We ran DFT (r2SCAN) on BaZnAsF (space group P4/nmm) (remark: without LO-TO splitting) and found that its highest Γ-point phonon frequency is 276 cm-1.
We ran GAM on hexagonal Cr3N (space group P6322, hexagonal) (-4.5% biaxial strain in the (0001) plane) (remark: without LO-TO splitting) and found that its highest Γ-point phonon frequency is 716 cm-1.
We ran hybrid DFT (HSE06) on orthorhombic LaNi2Si (space group Pmmn, orthorhombic) (remark: without LO-TO splitting) and found that its highest Γ-point phonon frequency is 349 cm-1.
When tetragonal RhNiHg2 (space group P4/mmm, tetragonal) is calculated with DFT-PBEsol (remark: without LO-TO splitting), the highest Γ-point phonon frequency is 204 cm-1.
When C40 CrSi2 (space group P6222) (-3% biaxial strain in the (0001) plane, other dimensions held) is calculated with DFT (r2SCAN) (remark: without LO-TO splitting), the highest Γ-point phonon frequency is 534 cm-1. Experiment gives CrSi2 (P6222) a highest zone-centre phonon of 456 cm⁻¹ (the highest Raman-active mode, at 295 K, by Raman spectroscopy, on a single crystal).
We ran DFT-PBEsol on tetragonal BaAlAgGe2 (space group I-4m2, tetragonal) (remark: without LO-TO splitting) and found that its highest Γ-point phonon frequency is 259 cm-1.
When hexagonal MoP (+3.6% shear strain between [11-20] and [0001]) is calculated with DFT-PBEsol (remark: without LO-TO splitting), the highest Γ-point phonon frequency is 443 cm-1. In the lab, unstrained MoP (P-6m2) shows a highest zone-centre phonon of 409 cm⁻¹ (single crystal, Raman at room temperature).
We ran DFT-PBEsol on cubic CdO (space group Fm-3m, cubic) (-1.6% uniaxial strain along [001]) (remark: without LO-TO splitting) and found that its highest Γ-point phonon frequency is 298 cm-1. Measurements on unstrained CdO (rocksalt, Fm-3m) find a highest zone-centre phonon of 262 cm⁻¹ (infrared measurements).
When AlN (space group Fm-3m) is calculated with AM05 (remark: without LO-TO splitting), the highest Γ-point phonon frequency is 469 cm-1. Measurements on AlN (F-43m) find a highest zone-centre phonon of 646 cm⁻¹ (film, infrared spectroscopic ellipsometry).
We ran DFT (r2SCAN) on orthorhombic Nb2Pd3 (space group Immm, orthorhombic) (+3% uniaxial strain along [010]) (remark: without LO-TO splitting) and found that its highest Γ-point phonon frequency is 199 cm-1.
We ran optB88-vdW on TeSe2 (space group C2) (-3% uniaxial strain along [010]) (remark: doubtful: it relaxed to a cell whose proportions differ from the given one's by over 8%; without LO-TO splitting) and found that its highest Γ-point phonon frequency is 173 cm-1.
When tetragonal Zr3Te (space group P4/mmm, tetragonal) is calculated with DFT-PBEsol (remark: without LO-TO splitting), the highest Γ-point phonon frequency is 212 cm-1.
We ran PET-OMat-S (machine-learned potential) on tetragonal Au2InGaTe4 (space group I-42m, tetragonal) (remark: without LO-TO splitting) and found that its highest Γ-point phonon frequency is 182 cm-1.
When rhombohedral KSbTe2 (space group R-3m, rhombohedral) is calculated with DFT-PBEsol (remark: without LO-TO splitting), the highest Γ-point phonon frequency is 157 cm-1.
When PtIrSi (space group P4/nmm) is calculated with hybrid DFT (HSE06) (remark: without LO-TO splitting), the highest Γ-point phonon frequency is 521 cm-1.
When orthorhombic SrLaIr (space group Cmcm, orthorhombic) (on the lattice of SrLaCo) is calculated with MACE-MPA-0 (machine-learned potential) (remark: without LO-TO splitting), the highest Γ-point phonon frequency is 125 cm-1.
We ran MACE-MPA-0 (machine-learned potential) on monoclinic Ta6O (space group C2/m, monoclinic) (at 15 GPa) (remark: without LO-TO splitting) and found that its highest Γ-point phonon frequency is 579 cm-1.
We ran r2SCAN+D3(BJ) on TiZrTaS6 (space group P3m1) (remark: without LO-TO splitting) and found that its highest Γ-point phonon frequency is 387 cm-1.
We ran DFT (r2SCAN) on rhombohedral Sn4Se3Te (space group R-3m, rhombohedral) (remark: without LO-TO splitting) and found that its highest Γ-point phonon frequency is 155 cm-1.
We ran DFT (r2SCAN) on SnS2 (space group Pnnm) (on the lattice of PbS2) (remark: without LO-TO splitting) and found that its highest Γ-point phonon frequency is 463 cm-1. In experiments on unstrained SnS2 (P-3m1), the highest zone-centre phonon is 339 cm⁻¹ (single crystal, room-temperature far-infrared reflectivity).
When trigonal CsLiZn2P2 (space group P-3m1, trigonal) is calculated with PET-OMat-S (machine-learned potential) (remark: without LO-TO splitting), the highest Γ-point phonon frequency is 316 cm-1.
When tetragonal BiSO (space group I4/mmm, tetragonal) is calculated with SevenNet-0 (machine-learned potential) (remark: without LO-TO splitting), the highest Γ-point phonon frequency is 446 cm-1.
When Mg6ZrO8 (space group Fm-3m) is calculated with DFT-PBEsol (remark: without LO-TO splitting), the highest Γ-point phonon frequency is 669 cm-1.
When Zr2CrAu (space group Fm-3m) (on the lattice of Zr2MoAu) is calculated with HSE12s (remark: doubtful; without LO-TO splitting), the highest Γ-point phonon frequency is 170 cm-1.